Simulation summary

an optimally tuned hybrid with spin-orbit coupling run on pyrite platinum diphosphide finished: computed bandgap energy = 1.52 eV
r2SCAN+rVV10 run on MnZnSb (P21/m) finished: computed bandgap energy = 0.00 eV
r²SCAN run on AgNiSbXeF11 (C2/c) finished: computed bandgap energy = 0.97 eV
r²SCAN run on TiWN3 (C2/m) finished: computed bandgap energy = 0.00 eV
HSE run on magnesium telluride (MgTe) (R3m) finished: computed bandgap energy = 1.86 eV [experimental value: MgTe (F-43m): band gap 3.5 eV (quoted in the Experimental column of Table 1)]
HSE run on LiBaLa5Mo2Tc3O18 (P1) finished: computed bandgap energy = 1.65 eV
r²SCAN run on Na2NiSc2O5 (R3m) finished: computed bandgap energy = 2.16 eV
r²SCAN run on Ti2Nb7MoTe12S4 (P-6m2) finished: computed bandgap energy = 0.00 eV
r2SCAN+rVV10 run on FeGa2Te5 (R-3m) finished: computed bandgap energy = 0.00 eV
HSE run on lithium alanate (LiAlH4) (Pban) finished: computed bandgap energy = 4.00 eV
r2SCAN+U run on Cs4Mn3(AsF6)F9 (Cmcm) finished: computed bandgap energy = 3.54 eV
r²SCAN run on Co6InN3 (P4/nmm) finished: computed bandgap energy = 0.00 eV